Simulation summary

TiNbN2 (I41/amd); PET-MAD-S 1.6 (machine-learned potential); volume: 10 Å³/atom
monoclinic ordered W0.5Mo0.5Se1.75Te0.25 (Pm), neutral v_Se (site 7 of 7), supercell size: 24 atoms; PBE+D3(BJ); theoretical gap between filled and empty levels: 0.183 eV
BiSb3Se4Te2, neutral v_Se (site 3 of 4) in a sheet, supercell size: 20 atoms; PBEsol; height between the outermost atoms: 7.113 Å; mean outward shift of the defect site's first shell of neighbours: -0.058 Å; largest shift of a host atom: 0.144 Å
triclinic PbSnSe2 (P1), neutral v_Se (site 4 of 6), relative to the pure elements, supercell of 24 atoms; PBE (remark: doubtful: it includes the strain energy of another functional's geometry); formation energy: 1.9 eV
rhombohedral ordered AlSe0.5S0.5 (R3m), two-dimensional crystal, 1 layer thick; PBEsol+D3; theoretical band gap: 1.9 eV
trigonal TaMoSSe3 (P3m1), neutral v_Se (site 1 of 3), supercell size: 24 atoms; rev-vdW-DF2; density of states within about 0.4 eV of the Fermi level: 0.460 states/eV per atom
cubic ordered Al0.75In0.25As (P-43m); PBEsol; transverse speed of sound in a polycrystal: 2.885 km/s; elastic Debye temperature: 331.2 K
tetragonal Mg2TiO4 (magnesium orthotitanate) (P4122); LDA; lattice constant a: 5.920 Å; lattice constant c: 8.303 Å; vs lab value: a = 5.974, c = 8.414 Å (tetragonal qandilite, low-temperature form synthesized at 773 K)
SnGePBr, two-dimensional crystal; r2SCAN; theoretical band gap: 1.3 eV
orthorhombic ordered CdS0.5Se0.5 (Pmn21); PET-OMAD-S (machine-learned potential); shear modulus (Hill average): 15.21 GPa; Young's modulus (Hill average): 41.78 GPa; Poisson's ratio (Hill average): 0.373; longitudinal speed of sound in a polycrystal: 3.774 km/s; transverse speed of sound in a polycrystal: 1.696 km/s; elastic Debye temperature: 191.3 K
beta-lithium sulfate, (001)-oriented surface, t_film = 8.0 Å; PBE+D3(BJ); surface energy: 0.5 J/m2
MnNiCl4, In_Mn in a sheet, x_In = 25%; PBEsol; theoretical widest gap near the Fermi level: 0.545 eV; theoretical gap between filled and empty levels: 0.024 eV
TiAs (P63/mmc), (11-20) surface, 9.0 Å film; PBEsol; surface energy: 1.6 J/m2
tetragonal GeS2 (I-42d), neutral Ge vacancy, 30-atom cell; HSE06@PBE; theoretical widest gap near the Fermi level: 3.212 eV; theoretical gap between filled and empty levels: 3.212 eV; vs lab value: undoped GeS2 (amorphous): optical gap = 3.07 eV (298 K, Tauc gap)
tetragonal ordered Hf0.5Zr0.5O2 (P-421m), neutral v_Zr, supercell size: 24 atoms; PBEsol; largest spin moment on one atom: 0.579 μB
beta-platinum(II) iodide, (010)-oriented surface, t_film = 17.0 Å; HSE06; theoretical band gap: 1.1 eV
WS2 (tungsten disulfide), neutral v_W in a sheet, S-rich environment, 36 atoms per supercell; PBE; formation energy: 4.0 eV
rhombohedral ordered KO3Br0.5Cl0.5 (R3m); r²SCAN+D3(BJ)-ATM; volume: 16 Å³/atom
tetragonal Co2ZrSi2 (I4/mmm), neutral v_Si, supercell size: 25 atoms; PBEsol; mean outward shift of the defect site's first shell of neighbours: -0.142 Å; largest shift of a host atom: 0.187 Å
Mg2CdAs2 (P-4m2), Ag substituting for Mg, 25% Ag; PBE; lattice constant c: 7.248 Å; mean distance from the doped site to its 11 nearest neighbours: 3.107 Å; change in volume per atom: -0.737 %
trigonal HfSeTe (P3m1), two-dimensional crystal, 4 monolayers; PBE+D3(BJ); cleavage energy: 0.5 J/m2
rhombohedral Ni2Cu5 (R-3m), (11-20)-oriented surface, t_film = 5.1 Å; PET-OMat-S (machine-learned potential); surface energy: 1.9 J/m2
2H-tungsten ditelluride; HSE06@PBE; theoretical smallest direct gap: 1.424 eV
beta-NaFeO2-type zinc germanium nitride, (010)-oriented surface, t_film = 9.6 Å; PBEsol+D3; electron affinity: 4.4 eV
face-centered cubic titanium, (110)-oriented surface, t_film = 22.9 Å; LDA; density of states within about 0.2 eV of the Fermi level: 1.649 states/eV per atom
monoclinic Pt4InSb (C2/m), (010)-oriented surface, t_film = 4.0 Å; PBEsol; mean distance to the nearest neighbour: 2.547 Å; shortest distance between two atoms: 2.517 Å
tetragonal HfTi2N3 (I4/mmm), (110)-oriented surface, t_film = 8.7 Å; PET-MAD-S 1.6 (machine-learned potential); surface energy: 1.4 J/m2
NaAuSe (P63/mmc), (11-20) surface, 6.6 Å film; PBEsol; mean distance to the nearest neighbour: 2.607 Å; distance between the film's outermost nuclei: 4.897 Å; shortest distance between two atoms: 2.446 Å
zinc blende aluminum phosphide (F-43m), (110)-oriented surface, t_film = 13.6 Å; PBEsol (remark: doubtful: it includes the strain energy of another functional's geometry); surface energy: 1.0 J/m2
rhombohedral MgZrN2 (R-3m), (10-10)-oriented surface, t_film = 3.7 Å; PBE; electron affinity: 3.3 eV
orthorhombic RhCu5Al6 (Pmmm), neutral Al_Cu (next to 8 Al, 5 Cu and 1 Rh), supercell size: 24 atoms; r2SCAN; density of states within about 0.4 eV of the Fermi level: 0.222 states/eV per atom
NiTi (P21/m); EAM (force field) (remark: doubtful: it relaxed to a cell whose proportions differ from the given one's by over 8%); volume: 14 Å³/atom; vs lab value: volume = 13.73 Å³/atom (diffraction)